Computed values

HSE gives ScZn₂Ga₂ (100) (I4/mmm) (t_film = 3.9 Å) a computed band gap of 0.00 eV.
PET-OMat-S (machine-learned potential) predicts that CaYRh₂ (110) (P4/mmm) (t_film = 7.1 Å) has a surface energy γ of 1.10 J/m².
HISS gives Pt substituting for Ni in Ni3In (P63/mmc) (1 in 18) (remark: doubtful: the cells may differ in a second way, such as a distortion that only some of them made, so their differences needn't come from the stated change) a DOS within ~0.4 eV of EF of 0.218 states/eV per atom, a spin polarization near the Fermi level of 8.04 %, a total spin magnetic moment of the cell of 14.02 μ_B and a largest single-site spin moment (m_max) of 0.927 μ_B.
r²SCAN gives Ag₂SiTe₃ (010) (Cc) (t_film = 19.9 Å) an E_vac − E_CBM of 4.44 eV.
PET-OMat-S (machine-learned potential) predicts that Fe₅CoPt₄ (Pmmm) has a volume per atom of 12.8 A^3/atom.
GGA-PBEsol predicts that Si substituting for Pd (site 1 of 2) in D022 NbPd3 (I4/mmm) (16.7% Si) has a DOS within ~0.4 eV of EF of 0.633 states/eV per atom.
TM gives ScAgGe (P6̄2m) a DOS within ~0.4 eV of EF of 0.243 states/eV per atom.
HSE predicts that NiCuAl (010) (Cmcm) (t_film = 11.7 Å) (remark: doubtful) has a DOS within ~0.2 eV of EF of 0.367 states/eV per atom.
r2SCAN+SOC predicts that KNaHg₂Br₆ (R3̄) has a me* of 0.55 mₑ.
GGA-PBEsol gives Nb14ZnSn (P4/mmm) a DOS within ~0.4 eV of EF of 1.035 states/eV per atom.
GGA-PBEsol gives neutral iron on the nickel site (Fe_Ni) in FePtPdNi (I4̄m2) (supercell size: 32 atoms, reference: pure elements) a defect formation enthalpy ΔHf of -0.01 eV.
SCAN predicts that In₅AlAs₄Sb₂ (P1) has a computed occupied-unoccupied gap of 0.118 eV.
HSE predicts that Ti₂WAl (110) (Fm3̄m) (t_film = 6.7 Å) (remark: doubtful: it includes the strain energy of another functional's geometry) has a surface energy γ of 2.42 J/m².
r²SCAN gives Ag₅Cu₂ (R3̄m) a unit cell dimension a of 2.843 Å and a cell length c of 47.23 Å.
TASK gives Ga₃Al₂P₄Sb (Imm2) a computed band gap of 1.52 eV.
r2SCAN+rVV10+SOC gives a lead dopant on an indium site (Pb_In) in Pt₃In (C2/m) (1/8 substitution) (remark: doubtful: it includes the strain energy of another functional's geometry) a ΔE_sub of 1.60 eV.
GGA-PBEsol gives Ca₂Cu₃O₅ (100) (Cmmm) (t_film = 5.8 Å) a DOS within ~0.2 eV of EF of 0.388 states/eV per atom.
PET-MAD-S 1.6 (machine-learned potential) predicts that TiNbC₂ (P4/mmm) has a ΔHf of -0.90 eV/atom.
HSE gives CdGePAs (Cc) a unit cell dimension a of 8.306 Å, a b of 8.308 Å, a cell length c of 6.877 Å, a ρ of 5.064 g/cm^3, a mean nearest-neighbour distance of 2.421 Å and a conventional-cell β of 126.5 °.
r²SCAN predicts that Sr₂Pd₂Al (Fdd2) has a unit cell dimension a of 10.41 Å, a b of 15.70 Å, a cell length c of 6.048 Å, a ρ of 5.575 g/cm^3, a mean nearest-neighbour distance of 2.794 Å and a smallest interatomic separation of 2.545 Å. In experiments on it, a = 10.415, b = 15.582, c = 6.044 Å (293 K, diffraction, on the paper's own axes).
DFT-LDA gives a lead dopant on a sodium site (Pb_Na) in Fr₂NaRhF₆ (Fm3̄m) (1/4 substitution) a total spin magnetic moment of the cell of 0.998 μ_B and a largest single-site spin moment (m_max) of 0.241 μ_B.
r²SCAN gives Sr₃In₂As₄ (C2/m) a harmonic average of the effective mass of holes over crystal directions of 0.427 mₑ.
r²SCAN gives Zr substituting for Ti (next to 4 Co, 4 Mo and 6 Ti) in Ti4MoCo3 (P4/mmm) (1 in 16) a ΔE_sub of 0.62 eV.
HSEsol gives W2VSnS8 (Imm2) a computed band gap of 0.00 eV.
vdW-DF2 predicts that HfTeSe4 (P2/m) (remark: doubtful: it includes the strain energy of another functional's geometry) has a ΔHf of -0.56 eV/atom.
SevenNet-0 (machine-learned potential) gives Co₄Ni₆CuRu (I4/mmm) a shear modulus (VRH average) of 62.49 GPa, a VRH-averaged elastic modulus E of 171.6 GPa, a largest normal-mode wavenumber at the simulation cell's Brillouin-zone center of 275.3 cm⁻¹, an enthalpy of mixing ΔH_mix from the P4/mmm end members Co₂Ni₃Cu and Co₂Ni₃Ru of 15.40 meV/atom, a VRH Poisson's ratio of 0.373 and a longitudinal acoustic velocity (polycrystalline average) of 5.796 km s⁻¹.
r²SCAN predicts that Hf₄Ta₂Al₃C₃ (C2/c) has a unit cell dimension a of 9.598 Å, a b of 5.545 Å and a cell length c of 14.46 Å.
r²SCAN gives NiFe₂Se₄ (C2/m) (remark: doubtful) a total magnetic moment per atom of 0.55 μB/atom.
HSE predicts that Sr₂Ag (001) (C2/m) (t_film = 22.5 Å) has a work function φ of 2.56 eV.
HSE predicts that a gallium dopant on a tin site (Ga_Sn) in Au₄In₂SnSb (I4/mmm) (1/4 substitution) (remark: doubtful) has a ΔE_sub of -0.07 eV.
GGA-PBEsol gives Pb₂UCoO₆ (Fm3̄m) (remark: doubtful) a DOS within ~0.4 eV of EF of 0.595 states/eV per atom, a spin polarization near the Fermi level of -43.23 % and a largest single-site spin moment (m_max) of 2.377 μ_B.
MACE-MPA-0 (machine-learned potential) gives a neutral strontium-site vacancy (V_Sr) (6-fold site) in Sr₄SnO₆ (R3̄c) (supercell size: 44 atoms, reference: pure elements) a defect formation enthalpy ΔHf of 5.16 eV.